Task: estimate the r²SCAN result for Sn3CuAu2 (space group R-3c).
Answer: ρ 10.41 g cm⁻³, mean nearest-neighbour distance 2.701 Å, a-axis lattice constant 7.472 Å, unit cell dimension c 16.10 Å and average distance from the Au site to its 8 nearest neighbors 2.806 Å

Q: What does GGA-PBEsol give for UPdCu4 (space group F-43m)?
A: The average volume per atom is 13.9 Å³ per atom.

Task: estimate the WC result for BaPtSi3 (space group I4mm) (-3% biaxial strain in the (001) plane).
Answer: electronic density of states near the Fermi level (within about 0.2 eV) 0.294 states/eV per atom, strain energy 21.41 meV/atom and average in-plane stress (tensile positive) -6.185 GPa

Q: What does r2SCAN+rVV10 give for Mn3Sn (space group Pm-3n) (remark: not the ground state)?
A: The net magnetization is 2.82 μB per atom.

Task: estimate the PBEsol+SOC result for CaVO2 (space group C2/m).
Answer: net magnetization 0.00 μB per atom

Task: estimate the GGA-PBEsol result for CoPtPd2Si5 (space group P3m1).
Answer: electronic density of states near the Fermi level (within about 0.2 eV) 0.386 states/eV per atom

Q: What does TPSS give for Sc3TaCo4 (space group P4/mmm) (-2% biaxial strain in the (001) plane)?
A: The electronic density of states near the Fermi level (within about 0.2 eV) is 0.753 states/eV per atom.

Task: estimate the mBEEF result for Sc4Sb2PS (space group P4/mmm).
Answer: ΔH_f -1.32 eV per atom

Q: What does r2SCAN+SOC give for Y3ScGeBiS2 (space group Pm)?
A: The ΔH_f is -1.60 eV per atom.

Task: estimate the HSE12s result for ZnCoS2 (space group P-4m2) (on the lattice of ZnCoSe2).
Answer: net magnetization 0.00 μB per atom

Task: estimate the MS-PBEl result for ZrCd2Sb (space group I-4m2) (on the lattice of ZrZn2Sb).
Answer: electronic density of states near the Fermi level (within about 0.2 eV) 0.346 states/eV per atom and average Fermi velocity 5.538 10⁵ m/s

Q: What does DD-PBE0 give for rutile-type silicon(IV) oxide?
A: The calculated direct gap E_g,dir is 9.225 eV.
Experimentally, it has an optical gap of 8.75 eV (single crystal, 290 K, optical absorption threshold).

Q: What does GGA-PBEsol give for BaSrCaRuO6 (space group F-43m) (remark: not the ground state)?
A: The average volume per atom is 13.9 Å³ per atom.

Q: What does GGA-PBEsol give for Sn3Si3C4Ge2 (space group Cm) (+0.8% biaxial strain in the (001) plane)?
A: The average volume per atom is 16.5 Å³ per atom.

Task: estimate the DFT-LDA result for C6HBr2N3O6 (space group C2) (at 3 GPa).
Answer: calculated energy gap 2.10 eV

Q: What does r²SCAN give for Ni2Pd4Cu3In3 (space group P3m1) (at 3 GPa)?
A: The volumetric change is -1.875 %.

Task: estimate the PBEsol+D3 result for indium selenobromide (space group P63mc) (remark: doubtful).
Answer: m_e* 0.42 m0

Task: estimate the vdW-DF2 result for MoAu4Ni3 (space group I4/mmm) (at 6 GPa).
Answer: net magnetization 0.01 μB per atom

Q: What does mBEEF give for SiGe9 (space group I-4m2) (remark: doubtful: it includes the strain energy of another functional's geometry)?
A: The ΔH_f is 0.01 eV per atom.

Task: estimate the BEEF-vdW result for Mn2Ga2Se5 (space group P-3m1) (remark: not the ground state).
Answer: electronic density of states near the Fermi level (within about 0.2 eV) 0.174 states/eV per atom and maximum spin magnetic moment on a single atom 4.342 μB

Q: What does r2SCAN+rVV10 give for SnSb4Se7 (space group P-3m1)?
A: The ΔH_f is -0.30 eV per atom.

Task: estimate the PET-OMat-S (machine-learned potential) result for Mo2CrMn3 (space group R-3m).
Answer: elastic stiffness constant C44 72.57 GPa, Poisson's ratio ν_H in the Hill approximation 0.361, longitudinal sound velocity v_l (polycrystalline) 6.276 km s⁻¹, S-wave velocity of the polycrystalline material 2.928 km s⁻¹ and Θ_D (elastic) 422.7 K

Q: What does rMS-RPBEl give for PdCu4Ga (space group F-43m) (remark: doubtful: it includes the strain energy of another functional's geometry)?
A: The ΔH_f is -0.06 eV per atom.

Task: estimate the rev-vdW-DF2 result for TeSe2 (space group P-3m1).
Answer: average volume per atom 26.9 Å³ per atom

Task: estimate the CHGNet 0.3.0 (machine-learned potential) result for HfPdAg (space group I4mm) (-1% uniaxial strain along [110]).
Answer: strain energy 0.505 meV/atom and uniaxial stress (+ tensile, − compressive) -0.855 GPa

Task: estimate the DD-r2SCANH result for Sr2SnH8 (space group C2/m) (+2% biaxial strain in the (001) plane, other dimensions held).
Answer: calculated energy gap 3.97 eV

Task: estimate the vdW-DF-C09 result for CSe2 (space group Pa-3) (remark: doubtful: it includes the strain energy of another functional's geometry).
Answer: ΔH_f 1.47 eV per atom

Task: estimate the MACE-MPA-0 (machine-learned potential) result for Mo2CrRuN4 (space group P-3m1).
Answer: average volume per atom 9.5 Å³ per atom

Task: estimate the HSE result for Nb6Mo5Ni (space group Immm).
Answer: average volume per atom 16.1 Å³ per atom

Q: What does DFT-LDA give for xenon (space group P63/mmc)?
A: The average volume per atom is 49.3 Å³ per atom.

Q: What does PET-OMat-S (machine-learned potential) give for Ir2Pt3Cu2 (space group R3m)?
A: The arithmetic mean of the Voigt and Reuss shear moduli is 85.60 GPa, the VRH-averaged elastic modulus E is 228.3 GPa, the elastic stiffness constant C11 is 377.5 GPa, the elastic stiffness constant C12 is 172.5 GPa, the elastic stiffness constant C13 is 156.3 GPa and the elastic stiffness constant C33 is 334.5 GPa.

Task: estimate the HSE result for Au5AgSb (space group P4/mmm) (-4.5% biaxial strain in the (100) plane, other dimensions held).
Answer: calculated energy gap 0.00 eV